A neutral molybdenum-on-ruthenium antisite (Mo(Ru)) in RuMo3 (Pm-3n) (32-atom cell) was studied in DFT (r2SCAN), where its average displacement of first-nearest-neighbor atoms away from the defect site equals 0.010 Å and its largest displacement of a host atom equals 0.011 Å.
Within r2SCAN+SOC, the (001) surface of CaRu4Sn6 (I-42m) (9.8 Å film) is found to have a surface energy γ of 1.47 J/m^2.
A (100) slab of Sn3PdBa (I4mm) (4.9 Å film) was studied in DFT (r2SCAN), where its electronic DOS in a window of about ±0.2 eV centered on the Fermi energy equals 0.769 states/eV per atom.
Ga3In2PAs4 (Cm) was studied in hybrid DFT (HSE06), where its calculated widest DOS gap near the Fermi level EF equals 0.963 eV and its calculated E_gap (HOMO-LUMO) equals 0.963 eV.
The (110) surface of SnS (I4/m) (11.8 Å film) was studied in MACE-MPA-0 (machine-learned potential), where its surface energy γ equals 0.07 J/m^2.
A neutral arsenic-on-phosphorus antisite (As(P)) in Ga2In2PAs3 (Fmm2) (32-atom cell, from the pure elements) was studied in PET-OMAD-S (machine-learned potential), where its formation enthalpy equals 0.10 eV.
Ca2SiTeSe3 (Amm2) was studied in PET-OMat-S (machine-learned potential), where its mean atomic volume equals 28.8 Å³ per atom.
B13C2 (R-3m) was studied in HSE12s, where its electronic DOS in a window of about ±0.4 eV centered on the Fermi energy equals 0.190 states/eV per atom.
Within MACE-MPA-0 (machine-learned potential), Mg4Ba4Si3Ge (Pm) is found to have a K0 of 36 GPa.
Within DFT-PBEsol, a neutral zinc vacancy (V(Zn)) (site 1 of 2) in Zn3CdSe4 (Pmm2) (32-atom cell) (remark: doubtful: the moment doesn't fit the electron count, so bands are partly filled on this k-mesh) is found to have a calculated widest DOS gap near the Fermi level EF of 0.995 eV and a calculated E_gap (HOMO-LUMO) of 0.000 eV. As measured, Zn3CdSe4 (alloy, F-43m) has a band gap of 2.46 eV (film, 15 K, photoluminescence).
A (110) slab of ZnIr4Fe (about 8 Å thick, with Co for the outermost Fe) was studied in DFT-PBEsol, where its electronic DOS in a window of about ±0.2 eV centered on the Fermi energy equals 1.213 states/eV per atom, its DOS spin polarization near EF equals -3.32 % and its max. atomic spin moment ms equals 2.234 Bohr magnetons.
Within DFT (r2SCAN), Cu substituting for Pt in PtPdSn4 (P4/mmm) (1 in 4) is found to have a lattice constant a of 4.577 Å, a lattice parameter c of 6.480 Å, an average nearest-neighbor distance at the 8-coordinate dopant site of 2.781 Å and a ΔV_atom/V_atom of -0.372 %.
A chlorine substitutional on sulfur (Cl(S)) in YbLiS2 (R-3m) (1 in 14) was studied in hybrid DFT (HSE06) (remark: doubtful: it includes the strain energy of another functional's geometry), where its energy of substitution equals -2.40 eV.
VRb2F2Br4 (I4/mmm) was studied in HSE03, where its calculated energy band gap equals 2.20 eV.
A neutral iridium vacancy (V(Ir)) (12-fold site) in Ir6YGe3Si (P-6m2) (33-atom cell, from the pure elements) was studied in hybrid DFT (HSE06) (remark: doubtful: it includes the strain energy of another functional's geometry), where its formation enthalpy equals 1.52 eV.
Within DFT (LDA), a (100) slab of Ta2Ge (Pnma) (6.8 Å film) is found to have a calculated energy band gap of 0.00 eV. In experiments on bulk Ta2Ge (phase not stated), the band gap is 0 eV (a metal, no gap).